Computed values

DFT (PBE) run on wurtzite aluminum monophosphide [P63mc], +2% [1-100] uniaxial strain finished: length of lattice vector a = 3.940 angstrom, unit-cell parameter c = 6.360 angstrom, crystal density = 2.281 g/cm³, mean NN distance = 2.388 angstrom, smallest first-neighbour distance of phosphorus = 2.388 angstrom, longest P bond length in the first coordination shell = 2.403 angstrom; vs lab value: unstrained AlP (F-43m): density = 2.42 g/cm³
DFT (PBE) run on ScAlO3 (scandium orthoaluminate) [C2/m], (001) in-plane biaxial strain of -2.25% finished: length of lattice vector a = 10.78 angstrom, cell parameter along the b axis = 2.957 angstrom, unit-cell parameter c = 6.686 angstrom, crystal density = 3.849 g/cm³, mean NN distance = 1.912 angstrom, smallest first-neighbour distance of aluminum = 1.795 angstrom; vs lab value: unstrained ScAlO3 (perovskite, Pnma): density = 4.28 g/cm³
r2SCAN meta-GGA run on K2TeBrF6 [Fm-3m], under 1 GPa pressure finished: length of lattice vector a = 9.635 angstrom, crystal density = 2.968 g/cm³, mean NN distance = 2.368 angstrom, smallest first-neighbour distance of potassium = 3.431 angstrom, longest K bond length in the first coordination shell = 3.431 angstrom, ΔV/V = -5.271 %
PBE+D3(BJ) run on Hf5S2Se8 [P-3m1] finished: length of lattice vector a = 3.694 angstrom, unit-cell parameter c = 30.07 angstrom, crystal density = 7.423 g/cm³, mean NN distance = 2.632 angstrom, smallest first-neighbour distance of sulfur = 2.542 angstrom, longest S bond length in the first coordination shell = 2.542 angstrom
DFT (PBEsol) run on mercury cadmium selenide HgCdSe2 [P3m1] finished: length of lattice vector a = 4.329 angstrom, unit-cell parameter c = 7.062 angstrom, crystal density = 6.822 g/cm³, mean NN distance = 2.647 angstrom, smallest first-neighbour distance of cadmium = 2.641 angstrom, longest Cd bond length in the first coordination shell = 2.650 angstrom
DFT (PBEsol) run on copper manganese antimonide CuMnSb [I-4m2], -2% [001] uniaxial strain finished: length of lattice vector a = 4.274 angstrom, unit-cell parameter c = 5.820 angstrom, crystal density = 7.503 g/cm³, mean NN distance = 2.585 angstrom, smallest first-neighbour distance of antimony = 2.585 angstrom, longest Sb bond length in the first coordination shell = 2.585 angstrom
DFT (PBEsol) run on Pb2SnS2Se [Imm2], -1% [100] uniaxial strain finished: length of lattice vector a = 4.128 angstrom, cell parameter along the b axis = 5.923 angstrom, unit-cell parameter c = 12.62 angstrom, crystal density = 7.280 g/cm³, mean NN distance = 2.907 angstrom, smallest first-neighbour distance of lead = 2.909 angstrom
DFT (PBEsol) run on intermetallic In2CuSn [C2/m], under 2 GPa pressure finished: length of lattice vector a = 5.639 angstrom, cell parameter along the b axis = 3.296 angstrom, unit-cell parameter c = 9.436 angstrom, crystal density = 8.100 g/cm³, mean NN distance = 2.778 angstrom, smallest first-neighbour distance of copper = 2.659 angstrom
DFT (PBE) run on intermetallic LaIn3 [Pm-3m] finished: length of lattice vector a = 4.800 angstrom, crystal density = 7.259 g/cm³, mean NN distance = 3.394 angstrom; vs lab value: a = 4.732 Å
PBE+D3(BJ) run on molybdenum tungsten sulfide MoW3S8 [Imm2], (010) in-plane biaxial strain of -3% finished: length of lattice vector a = 3.058 angstrom, cell parameter along the b axis = 24.47 angstrom, unit-cell parameter c = 5.297 angstrom, crystal density = 7.573 g/cm³, mean NN distance = 2.387 angstrom, smallest first-neighbour distance of molybdenum = 2.383 angstrom
DFT (PBEsol) run on intermetallic WMoNi2 [Pmm2] finished: length of lattice vector a = 2.618 angstrom, cell parameter along the b axis = 4.244 angstrom, unit-cell parameter c = 4.615 angstrom, crystal density = 12.87 g/cm³, mean NN distance = 2.579 angstrom, smallest first-neighbour distance of tungsten = 2.589 angstrom
DFT (PBE) run on In2GeSiO7 [Cm] finished: length of lattice vector a = 6.721 angstrom, cell parameter along the b axis = 8.863 angstrom, unit-cell parameter c = 4.889 angstrom, crystal density = 5.168 g/cm³, mean NN distance = 1.775 angstrom, lattice parameter β (conventional cell) = 102.5 °
DFT (PBE) run on rock salt tantalum(IV) carbide, under 7.5 GPa pressure finished: length of lattice vector a = 4.442 angstrom, crystal density = 14.62 g/cm³, mean NN distance = 2.221 angstrom, smallest first-neighbour distance of carbon = 2.221 angstrom, longest C bond length in the first coordination shell = 2.221 angstrom, ΔV/V = -2.191 %; vs lab value: TaC (cubic, Fm-3m) at ambient pressure: density = 14.5 g/cm³ (293 K); TaC (fcc, Fm-3m) at ambient pressure: a = 4.46 Å
DFT (PBEsol) run on calcium lead titanium oxide CaPbTi2O6 [P4/mmm] finished: length of lattice vector a = 3.880 angstrom, unit-cell parameter c = 7.769 angstrom, crystal density = 6.234 g/cm³, mean NN distance = 2.088 angstrom, smallest first-neighbour distance of titanium = 1.903 angstrom, longest Ti bond length in the first coordination shell = 1.981 angstrom
PBE+D3(BJ) run on Ti2CO2 [I-4m2], (110) in-plane biaxial strain of +2.4% finished: length of lattice vector a = 3.281 angstrom, unit-cell parameter c = 11.99 angstrom, crystal density = 3.599 g/cm³, mean NN distance = 1.883 angstrom, smallest first-neighbour distance of titanium = 1.843 angstrom, longest Ti bond length in the first coordination shell = 2.044 angstrom
DFT (PBEsol) run on Zn3S2Se [P3m1] finished: length of lattice vector a = 3.854 angstrom, unit-cell parameter c = 9.450 angstrom, crystal density = 4.633 g/cm³, mean NN distance = 2.337 angstrom
DFT (PBE) run on holmium chromium boride HoCr12B6 [R-3m] finished: length of lattice vector a = 9.696 angstrom, unit-cell parameter c = 7.523 angstrom
DFT (PBE) run on platinum nickel silicide PtNiSi2 [Pmn21], (100) in-plane biaxial strain of +1.6% finished: length of lattice vector a = 3.451 angstrom, cell parameter along the b axis = 5.489 angstrom, unit-cell parameter c = 5.929 angstrom, crystal density = 9.165 g/cm³, mean NN distance = 2.373 angstrom, smallest first-neighbour distance of nickel = 2.373 angstrom
DFT (PBE) run on lanthanum yttrium scandium oxide LaYSc2O6 [R32], under 8 GPa pressure finished: length of lattice vector a = 5.657 angstrom, unit-cell parameter c = 13.52 angstrom, crystal density = 5.501 g/cm³, mean NN distance = 2.101 angstrom, smallest first-neighbour distance of scandium = 2.053 angstrom, longest Sc bond length in the first coordination shell = 2.078 angstrom
DFT (PBEsol) run on Co2Ni2SiGe [P-6m2] finished: length of lattice vector a = 3.891 angstrom, unit-cell parameter c = 4.965 angstrom, crystal density = 8.572 g/cm³, mean NN distance = 2.310 angstrom
DFT (PBEsol) run on cadmium zinc oxide CdZn3O4 [Pm] finished: length of lattice vector a = 5.370 angstrom, cell parameter along the b axis = 3.300 angstrom, unit-cell parameter c = 5.803 angstrom, crystal density = 6.017 g/cm³, mean NN distance = 1.991 angstrom, lattice parameter β (conventional cell) = 90.47 °
DFT (PBEsol) run on lanthanum gold copper selenide La2AuCuSe4 [Pma2] finished: length of lattice vector a = 7.696 angstrom, cell parameter along the b axis = 7.589 angstrom, unit-cell parameter c = 6.402 angstrom, crystal density = 7.588 g/cm³, mean NN distance = 2.600 angstrom, smallest first-neighbour distance of selenium = 2.401 angstrom
DFT (PBEsol) run on thortveitite-type indium digermanate, (001) in-plane biaxial strain of +3% finished: length of lattice vector a = 6.858 angstrom, cell parameter along the b axis = 9.135 angstrom, unit-cell parameter c = 4.829 angstrom, crystal density = 5.499 g/cm³, mean NN distance = 1.831 angstrom, smallest first-neighbour distance of germanium = 1.740 angstrom; vs lab value: In2Ge2O7 (C2/m): a = 6.647, b = 8.773, c = 4.918 Å (300 K, X-ray diffraction, on the paper's own axes)
DFT (PBEsol) run on indium gallium nitride InGa3N4 [P3m1], -3% [0001] uniaxial strain finished: length of lattice vector a = 3.288 angstrom, unit-cell parameter c = 10.38 angstrom, crystal density = 6.489 g/cm³, mean NN distance = 1.945 angstrom, smallest first-neighbour distance of indium = 2.062 angstrom, longest In bond length in the first coordination shell = 2.139 angstrom